Calculated properties

Compound  Space group  System  experiment  Functional  Remark  Maximum zone-center phonon frequency (no LO-TO splitting) [cm-1]
Pb2GeSe3  P-3m1, No. 164  -  -  MACE-MPA-0 (machine-learned potential)  without LO-TO splitting  177
AuIn3  Immm, No. 71  -  -  MACE-MPA-0 (machine-learned potential)  without LO-TO splitting  121
LiNbS3  R-3c  -  -  MACE-MPA-0 (machine-learned potential)  without LO-TO splitting  383
Ta2AsP  P-6m2, No. 187  -  -  PBEsol  without LO-TO splitting  381
In2Ga2AlSb5  R3m  +1.5% biaxial strain in the (0001) plane  -  MACE-MPA-0+D3(BJ) (machine-learned potential)  without LO-TO splitting  288
B2 NiAl  -  -  -  PBE  without LO-TO splitting  290
ScInN2  P4/mmm, No. 123  +2.4% uniaxial strain along [110]  -  LDA  without LO-TO splitting  535
beta-InSe  -  at 0.5 GPa  InSe (P63/mmc) at ambient pressure: highest zone-centre phonon = 227 cm⁻¹ (micro-Raman at room temperature)  PBE+D3(BJ)  without LO-TO splitting  228
Cu2InGaO4  P2/m  -  -  MACE-MPA-0+D3(BJ) (machine-learned potential)  without LO-TO splitting  646
GeSi2N4  Imma, No. 74  -  -  SevenNet-0 (machine-learned potential)  without LO-TO splitting  896
Sb5GaN4As2  P31m, No. 157  -  -  r2SCAN  without LO-TO splitting  579
Cd2SeTe  R3m, No. 160  -  -  PBE+D3(BJ)  without LO-TO splitting  177
Zr2As3PS12  Pm, No. 6  +0.75% shear strain between [001] and [010]  -  r²SCAN+D3(BJ)  without LO-TO splitting  631
CaCd2As2  P-3m1  -  -  PBE  without LO-TO splitting  178
2H-WTe2  P63/mmc, No. 194  -  -  rVV10  without LO-TO splitting  231
CaCl2  Pnnm, No. 58  on the lattice of CaBr2  -  PBEsol  without LO-TO splitting  209
NbMo  R-3m, No. 166  -  -  PBE  without LO-TO splitting  222
MgCd4S4Se  I-4m2, No. 119  -  -  PET-OMAD-S (machine-learned potential)  without LO-TO splitting  348
NbHg6  Fm-3m, No. 225  -  -  PET-OMat-S (machine-learned potential)  without LO-TO splitting  119
Ba2ScVN4  P4mm, No. 99  -  -  PET-OMAD-S (machine-learned potential)  without LO-TO splitting  864
YHf2Zr  Pmm2, No. 25  -  -  PBEsol  without LO-TO splitting  175
NiAs-type FeSe  -  -  -  PBE  without LO-TO splitting  201
SiGe  P3m1  +3.6% biaxial strain in the (0001) plane  Si0.5Ge0.5 (diamond-type random alloy, Fd-3m): highest zone-centre phonon = 490 cm⁻¹ (film, 300 K, Raman scattering)  GFN1-xTB (tight binding)  without LO-TO splitting  362
LiScTa  P63/mmc, No. 194  -  -  PET-OMat-S (machine-learned potential)  without LO-TO splitting  424